DFT results

| formula | symmetry | measured | functional | result |
|---|---|---|---|---|
| ordered Sn0.625Si0.375 | P-43m | - | GFN1-xTB (tight binding) | highest zone-centre vibration of the computed cell 355.7 cm⁻¹; energy of mixing from Sn and Si in the Fd-3m structure 147.9 meV/atom |
| rock-salt KH | - | - | PBE | highest zone-centre vibration of the computed cell 642.8 cm⁻¹ |
| SrPb3 | Pm-3m | - | PBEsol | highest zone-centre vibration of the computed cell 129.1 cm⁻¹; energy of mixing from Sr and Pb in the Fm-3m structure -383.2 meV/atom |
| WRb | Pm-3m | - | PBEsol | highest zone-centre vibration of the computed cell 135.7 cm⁻¹; density of states within about 0.4 eV of the Fermi level 2.112 states/eV per atom |
| fluorite-type NbH2 | Fm-3m | - | PBEsol | highest zone-centre vibration of the computed cell 1377 cm⁻¹; Poisson's ratio (Hill average) 0.311; longitudinal speed of sound in a polycrystal 6.659 km/s; transverse speed of sound in a polycrystal 3.486 km/s; elastic Debye temperature 588.6 K |
| PbAl3 | Pm-3m | - | PBE | highest zone-centre vibration of the computed cell 191.7 cm⁻¹ |
| wurtzite BP | - | - | PBEsol | highest zone-centre vibration of the computed cell 806.9 cm⁻¹ |
| TiRu2 | I4/mcm | - | SevenNet-l3i5 (machine-learned potential) | highest zone-centre vibration of the computed cell 361.4 cm⁻¹ |
| ordered SnSb0.75As0.25 | Pm-3m | - | PBEsol | highest zone-centre vibration of the computed cell 137.7 cm⁻¹ |
| ordered Hf0.25Zr0.75NiSn | P-43m | - | LDA | highest zone-centre vibration of the computed cell 241.9 cm⁻¹; energy of mixing from HfNiSn and ZrNiSn in the F-43m structure -0.043 meV/atom |
| PbAg3 | Pm-3m | - | LAK | highest zone-centre vibration of the computed cell 105.0 cm⁻¹ |
| Ru | Fm-3m | Ru (P63/mmc): longitudinal speed of sound = 6530 m/s, or 6.53 km/s, transverse speed of sound = 3.93 km/s (single crystal, 295 K); Ru (hcp, P63/mmc): Poisson's ratio = 0.25 (298 K, annealed); Ru (hexagonal, P63/mmc): Debye temperature = 600 K (approximate) | PBEsol | highest zone-centre vibration of the computed cell 154.4 cm⁻¹; Poisson's ratio (Hill average) 0.250; longitudinal speed of sound in a polycrystal 7.005 km/s; transverse speed of sound in a polycrystal 4.043 km/s; elastic Debye temperature 563.1 K |